Calculations on Sn<sub>2</sub>MgSrO<sub>6</sub> [R3] with HSE yield a calculated least direct gap of 3.83 eV.
Calculations on Ce<sub>2</sub>Tl<sub>2</sub>O<sub>7</sub> [Fd-3m] with HSE yield a calculated least direct gap of 2.42 eV.
With HSE, we obtain for GaBiBa<sub>2</sub>O<sub>6</sub> [Fm-3m] a calculated least direct gap of 0.31 eV and a calculated band gap with spin-orbit coupling of 0.35 eV.
With HSE, we obtain for CaCd2ZnO4 [R-3m] a calculated least direct gap of 2.44 eV and a calculated band gap with spin-orbit coupling of 2.30 eV.
Calculations on α-B2O3 [P3121] with PBE0 yield a calculated least direct gap of 9.43 eV and a density of 2.43 g/cm³. Measurements on B2O3 (P3121) find a density of 2.56 g/cm³ (B2O3-I (hexagonal)).
With HSE, we obtain for AgUO<sub>5</sub>B [Pbcm] a calculated least direct gap of 3.17 eV and a calculated band gap with spin-orbit coupling of 2.90 eV.
Calculations on CaMn2P2 [P-3m1] with HSE yield a calculated least direct gap of 1.54 eV.
With HSE, we obtain for Cu<sub>16</sub>Se<sub>3</sub>S<sub>5</sub> [P1] a calculated least direct gap of 1.08 eV.
Calculations on Zn<sub>2</sub>La<sub>2</sub>SbAsO<sub>2</sub> [P2/m] with HSE yield a calculated least direct gap of 1.34 eV and a density of 6.36 g/cm³.
With HSE, we obtain for InAsS4 [I-4] a calculated least direct gap of 3.31 eV.
Calculations on Mn<sub>2</sub>MgBaKAs<sub>3</sub> [P4/nmm] with HSE yield a calculated least direct gap of 1.37 eV.
Calculations on AlPt<sub>6</sub>Sr<sub>4</sub>LiF<sub>36</sub> [P1] with r²SCAN yield a calculated least direct gap of 2.46 eV.
With HSE, we obtain for K3Sr2Ca2Bi3F20 [Cmmm] a calculated least direct gap of 6.08 eV.
Calculations on GaCu<sub>2</sub>BTe<sub>4</sub> [I-4] with HSE yield a calculated least direct gap of 1.91 eV and a calculated band gap with spin-orbit coupling of 1.31 eV.
With HSE, we obtain for Mg3Hf5O13 [P1] a calculated least direct gap of 6.28 eV.
Calculations on Be<sub>8</sub>BCl<sub>3</sub>F<sub>16</sub> [Pmm2] with HSE yield a calculated least direct gap of 6.39 eV.
With r²SCAN, we obtain for Fe4As5Te3 [P1] a calculated least direct gap of 0.46 eV.
With HSE, we obtain for Sc<sub>2</sub>Ba<sub>3</sub>H<sub>6</sub>O<sub>3</sub> [R-3c] a calculated least direct gap of 3.75 eV and a calculated band gap with spin-orbit coupling of 3.63 eV.
With HSE, we obtain for Ca<sub>3</sub>SbAs [Pnma] a calculated least direct gap of 1.66 eV and a calculated band gap with spin-orbit coupling of 1.57 eV.
Calculations on AlSr<sub>3</sub>N<sub>3</sub> [Cmce] with HSE yield a calculated least direct gap of 2.34 eV and a calculated band gap with spin-orbit coupling of 2.34 eV.
Calculations on stannous phosphite (SnHPO<sub>3</sub>) [P-1] with HSE yield a calculated least direct gap of 4.86 eV and a calculated band gap with spin-orbit coupling of 4.25 eV.
Calculations on BiSr<sub>2</sub>NaTe [P4/nmm] with HSE yield a calculated least direct gap of 1.09 eV and a calculated band gap with spin-orbit coupling of 0.48 eV.
Calculations on Na3NbSe4 [P-421c] with HSE yield a calculated least direct gap of 2.03 eV.
With HSE06+D3, we obtain for Ga<sub>2</sub>TeSe [R3m] a calculated least direct gap of 1.11 eV, a calculated band gap with spin-orbit coupling of 1.03 eV, a density of 5.51 g/cm³ and an energy above competing phases of 31 meV/atom. Experimentally, GaTe0.5Se0.5 (alloy, monoclinic, C2/m) has a band gap of 1.8 eV (nanostructure, photoluminescence).
With HSE, we obtain for Pa<sub>3</sub>InO<sub>8</sub> [R-3m] a calculated least direct gap of 1.54 eV.
With HSE, we obtain for Al2Nb3SeI13 [P1] a calculated least direct gap of 1.30 eV and a calculated band gap with spin-orbit coupling of 1.21 eV.
With HSE06+D3, we obtain for CsZn2AlTe4 [C2221] a calculated least direct gap of 2.31 eV, a calculated band gap with spin-orbit coupling of 2.09 eV, a density of 5.34 g/cm³ and an energy above competing phases of 40 meV/atom.
Calculations on Ga<sub>2</sub>GeO<sub>5</sub> [P-1] with HSE yield a calculated least direct gap of 4.70 eV.
With HSE, we obtain for alpha-gallium mononitride a calculated least direct gap of 3.20 eV. Experiment gives it a band gap of 3.5 eV (hexagonal, 0 K).
Calculations on Nb2O5 [P41212] with HSE yield a calculated least direct gap of 4.42 eV. Experimentally, Nb2O5 (orthorhombic, Pbam) has a band gap of 3.5 eV.
Calculations on GaSCl [P3m1] with r²SCAN+rVV10 yield a calculated least direct gap of 3.10 eV.
With HSE, we obtain for LaYO2F2 [R3m] a calculated least direct gap of 6.15 eV, a density of 5.69 g/cm³ and an energy above competing phases of 35 meV/atom.